When SrSi2 (I41/amd) is measured, the formation enthalpy is -120.9 kJ/mol (298 K, Knudsen effusion mass spectrometry and weight loss). We ran DFT (PBEsol) on cubic SrSi2 [P4332, No. 212] and found that its ΔHf is -0.4 eV per atom.
We ran HSE06 hybrid DFT on monoclinic Ir4In4AlB [C2/m, No. 12] and found that its ΔHf is -0.5 eV per atom.
When monoclinic ordered Ga0.75Al0.25As0.25Sb0.5P0.25 [Pm, No. 6] is calculated with PET-MAD-S 1.6 (machine-learned potential), the ΔHf is -0.4 eV per atom.
When Rb4Br2IClF4 [Amm2] is calculated with SevenNet-l3i5 (machine-learned potential), the ΔHf is -1.9 eV per atom.
We ran r2SCAN meta-GGA on Sn3Ge2Pb7 [Cm] and found that its ΔHf is 0.2 eV per atom.
We ran DFT (PBEsol) on tetragonal CuInSiTe4 [I-4, No. 82] and found that its ΔHf is -0.1 eV per atom.
We ran PET-OMAD-S (machine-learned potential) on rhombohedral SnZrBr6 [R-3, No. 148] and found that its ΔHf is -1.3 eV per atom.
We ran DFT-LDA on Ta2VPt [P4/mmm] and found that its ΔHf is -0.3 eV per atom.
We ran MS0 on orthorhombic HfTaNb2C4 [Cmmm, No. 65] and found that its ΔHf is -0.6 eV per atom.
We ran MACE-MPA-0 (machine-learned potential) on rhombohedral K3SbTe3 [R3m, No. 160] and found that its ΔHf is -0.8 eV per atom.
Experiment gives TiB2 (P6/mmm) a formation enthalpy of -323.84 kJ/mol (AlB2 type, 298 K). When AlB2-type TiB2 is calculated with PET-OMat-S (machine-learned potential), the ΔHf is -1.0 eV per atom.
When InAlS2 [C2/c] is calculated with r2SCAN meta-GGA, the ΔHf is -1.0 eV per atom.
When ScTaN2O [Pmc21] is calculated with AM05, the ΔHf is -2.0 eV per atom.
We ran r2SCAN meta-GGA on hexagonal Lu2TeSeH2 [P-6m2, No. 187] and found that its ΔHf is -1.4 eV per atom.
We ran DFT-LDA on monoclinic Cd4ZnHgSe6 [Cm, No. 8] and found that its ΔHf is -0.5 eV per atom.
We ran PET-OMat-S (machine-learned potential) on Be2CuGaTe4 [I-42m] and found that its ΔHf is -0.3 eV per atom.
When LuRhPtAu [Pmmm] is calculated with DFT-LDA (remark: doubtful: it includes the strain energy of another functional's geometry), the ΔHf is -0.8 eV per atom.
When hexagonal HfWSe2Te2 [P-6m2, No. 187] is calculated with rVV10, the ΔHf is -0.4 eV per atom.
When tetragonal NbSe4 [P4/mcc, No. 124] is calculated with SCAN (remark: doubtful: it includes the strain energy of another functional's geometry), the ΔHf is -0.6 eV per atom.
Measurements on Mg2SiO4 (forsterite, Pnma) find a formation enthalpy of -2173 kJ/mol (298.15 K). When Mg2SiO4 [I-42d] is calculated with DFT (PBEsol), the ΔHf is -2.8 eV per atom.
We ran DFT (PBEsol) on orthorhombic ordered AlP0.75Sb0.25 [Pmm2, No. 25] and found that its ΔHf is -0.4 eV per atom.
When tetragonal YRhBC [P4/nmm, No. 129] is calculated with vdW-DF-cx (remark: doubtful: it includes the strain energy of another functional's geometry), the ΔHf is -0.6 eV per atom.
When monoclinic Cd3BiI3 [Pm, No. 6] is calculated with r2SCAN meta-GGA, the ΔHf is -0.5 eV per atom.
When ZnTl2Se4 [I-4] is calculated with DFT-LDA, the ΔHf is -0.3 eV per atom.
When orthorhombic ordered Zn0.5Cd0.5At2 [P2221, No. 17] is calculated with DFT (PBEsol), the ΔHf is -0.6 eV per atom.
When orthorhombic SrLaPd4As4 [Cmmm, No. 65] is calculated with DFT (PBEsol), the ΔHf is -0.9 eV per atom.
When monoclinic ordered LiIn0.5Al0.5SeS [C2, No. 5] is calculated with DFT (PBEsol), the ΔHf is -1.0 eV per atom.
We ran r2SCAN meta-GGA on tetragonal Ca2PtAuN [P4/mmm, No. 123] and found that its ΔHf is -0.8 eV per atom.
When tetragonal SrPd2SiAs [I4mm, No. 107] is calculated with HSE06 hybrid DFT, the ΔHf is -0.9 eV per atom.
When chalcopyrite InGaP2 [I-42d] is calculated with DFT (PBEsol), the ΔHf is -0.3 eV per atom.
When orthorhombic NbWSnP [Imm2, No. 44] is calculated with HSE06 hybrid DFT, the ΔHf is -0.2 eV per atom.
When Nb4AuZnC2 [P-6m2] is calculated with HSE06 hybrid DFT (remark: doubtful: it includes the strain energy of another functional's geometry), the ΔHf is -0.5 eV per atom.